312 MAX phase Ti3C2Ge by r²SCAN => density 5.405 g/cm³, mean distance to the nearest neighbour 2.217 Å, lattice constant a 3.094 Å, lattice constant c 17.81 Å, mean distance from the Ge site to its 6 nearest neighbours 2.744 Å [experiment: density 5.55 g/cm³ (theoretical density from lattice parameters), a = 3.084, c = 17.8 Å (powder, energy-dispersive XRD)]
hexagonal Zr6AlSiC4 (P-6m2) by PBEsol => density 5.933 g/cm³, mean distance to the nearest neighbour 2.381 Å, lattice constant a 3.306 Å, lattice constant c 19.23 Å, mean distance from the Zr site to its first shell of neighbours 2.306 Å
tetragonal NbAl (P4/mmm) by PBE => density 5.910 g/cm³, mean distance to the nearest neighbour 2.832 Å, lattice constant a 2.832 Å, lattice constant c 4.200 Å, mean distance from the Nb site to its 12 nearest neighbours 2.879 Å
tetragonal BaSc2HfO6 (P4/mmm) by PBE => density 6.354 g/cm³, mean distance to the nearest neighbour 2.150 Å, lattice constant a 3.999 Å, lattice constant c 8.200 Å, mean distance from the Sc site to its 6 nearest neighbours 2.038 Å
cubic PrAu2Cd (Fm-3m), under biaxial strain of +0.75% in the (001) plane by PBEsol (remark: not the ground state) => density 12.56 g/cm³, mean distance to the nearest neighbour 3.029 Å, shortest distance from Au to its first shell of neighbours 3.029 Å, longest distance from Au to its first shell of neighbours 3.029 Å, strain normal to the (001) plane -0.987 %
SrGa2 (P6/mmm) by PBEsol => density 5.030 g/cm³, mean distance to the nearest neighbour 2.792 Å, lattice constant a 4.297 Å, lattice constant c 4.688 Å, mean distance from the Sr site to its 12 nearest neighbours 3.413 Å [experiment: a = 4.344, c = 4.732 Å (AlB2 type)]
rhombohedral Sc2SeTe2 (R-3m) by rev-vdW-DF2 => density 5.231 g/cm³, mean distance to the nearest neighbour 2.830 Å, lattice constant a 3.974 Å, lattice constant c 29.53 Å, mean distance from the Sc site to its 6 nearest neighbours 2.837 Å
cubic InAu3 (Fm-3m) by PBEsol => density 16.28 g/cm³, mean distance to the nearest neighbour 2.859 Å, lattice constant a 6.604 Å, mean distance from the Au site to its 8 nearest neighbours 2.859 Å